Calculated properties

O7Te3Tl2 (#2) by HSE06 -> net moment 0.00 μB per atom
Ba4Zr3O10 (I4/mmm), (001) surface by r2SCAN -> ionization potential 4.07 eV
SrCu(SO3)2 (C2/c) by Boltzmann equation in r²SCAN+U -> share of the lattice thermal conductivity that is tunnelling between modes at 300 K by the Boltzmann equation in r2SCAN+U 12.18 %, mean width of the phonons, as a share of their frequency, in r2SCAN+U at 300 K 2.7 %
B2CaO6Zr (#148) by r2SCAN -> electronic permittivity by r2SCAN 3.29
Hf3NiO (#63) by r2SCAN -> volume 15.4 Å³ per atom
PtSr2Zn3 (#69), (110) surface by r2SCAN -> work function 3.06 eV
BaO3Zn2 (#71) by BSE on r²SCAN -> linear dichroism of the O K edge 1.54 Mb, depth of the O K edge's first peak under the conduction band by the Bethe-Salpeter equation -1.8 eV
IrSc3Zn2 (#65) by r²SCAN, for the best-conducting or the mean polarisation (remark: above a zero of ε1 at 2.13 eV that is too damped to count) -> energy of the lowest plasmon for the best-conducting or the mean polarisation 13.47 eV
CuIn3P2Te2 (P-4m2) by HSE06 -> energy of formation -0.37 eV per atom
NiSr4Zn3 (#25) by r2SCAN -> bulk modulus 27 GPa
MgBeO2 (I-42d) by r2SCAN -> volume 9.0 Å³ per atom
Br2ITl (#166) by G0W0@r²SCAN (with r²SCAN's spin-orbit coupling added) -> calculated least direct gap by G0W0 with spin-orbit coupling 3.64 eV, calculated excess of the least direct gap over the band gap by G0W0 with spin-orbit coupling 0.58 eV
Heusler Co2GeMn by r2SCAN -> energy of formation -0.27 eV per atom [experiment: formation enthalpy -126.4 kJ/mol (powder, 298 K, high-temperature direct synthesis calorimetry)]
ordered Sn0.5Ge0.5O2 (#82) by r²SCAN+rVV10 -> volume 18.1 Å³ per atom
CuInSSe (#24) by r²SCANh -> energy of formation -0.65 eV per atom
CuGaTe4Zn2 (#121) by strained cells' levels (r²SCAN, without spin-orbit coupling) -> holes' deformation potential 2.3 eV
GeLa4Te3 (#139), spin-orbit: if heavy by the Boltzmann equation for a metal (on r²SCAN's electron-phonon coupling, with PBEsol's spin-orbit correction) -> phonon-limited resistivity at 300 K in r2SCAN, with any correction for spin-orbit coupling 29.76 μΩ cm, phonon-limited resistivity at 300 K along the best direction in r2SCAN, with any correction for spin-orbit coupling 27.61 μΩ cm, ratio of the highest to the lowest resistivity by direction in r2SCAN, with any correction for spin-orbit coupling 1.28, mean free path of electrons at 300 K in r2SCAN, with any correction for spin-orbit coupling 8.1 nm, Drude lifetime of the electrons at 300 K in r2SCAN, with any correction for spin-orbit coupling 13.0 fs, resistivity at 300 K of a square wire 8 nm wide in r2SCAN, with any correction for spin-orbit coupling 46.4 μΩ cm
AsBePSn (#24) by G0W0@r²SCAN (with r²SCAN's spin-orbit coupling added) -> calculated least direct gap by G0W0 with spin-orbit coupling 1.67 eV, calculated excess of the least direct gap over the band gap by G0W0 with spin-orbit coupling 0.15 eV
MnO4V (#74) by Boltzmann equation in r²SCAN+U (remark: without scattering by spins) -> ratio of the best direction's lattice thermal conductivity to the worst's at 300 K by the Boltzmann equation in r2SCAN+U 3.97, lattice thermal conductivity in r2SCAN+U at 300 K in the worst direction 4.55 W/(m K), mean lattice thermal conductivity at 300 K by the Boltzmann equation in r2SCAN+U 12.32 W/(m K)
Ag2Pd6S (#225), (311) surface by r2SCAN -> surface energy 1.32 J/m²
Zr4Ga2S (C2/m) by r2SCAN -> bulk modulus 123 GPa
zincblende GaSb (#216) by HSE06 -> calculated least direct gap 0.75 eV, density 5.50 g/cm³, energy above competing phases -252 meV/atom [experiment: band gap 0.81 eV (zincblende, 4 K), density 5.619 g/cm³ (sphalerite)]
HfZr7 (P-6m2), spin-orbit: if heavy by the Boltzmann equation for a metal (on r²SCAN's electron-phonon coupling, with PBEsol's spin-orbit correction) -> phonon-limited resistivity at 300 K 43.94 μΩ cm, phonon-limited resistivity at 300 K along the best direction in r2SCAN, with any correction for spin-orbit coupling 42.24 μΩ cm, ratio of the highest to the lowest resistivity by direction in r2SCAN, with any correction for spin-orbit coupling 1.06, mean free path of electrons at 300 K in r2SCAN, with any correction for spin-orbit coupling 4.1 nm, Drude lifetime of the electrons at 300 K in r2SCAN, with any correction for spin-orbit coupling 7.7 fs, resistivity at 300 K of a square wire 8 nm wide in r2SCAN, with any correction for spin-orbit coupling 59.9 μΩ cm
Na2HgS2 (P21/c) by r²SCAN+rVV10 -> volume 24.0 Å³ per atom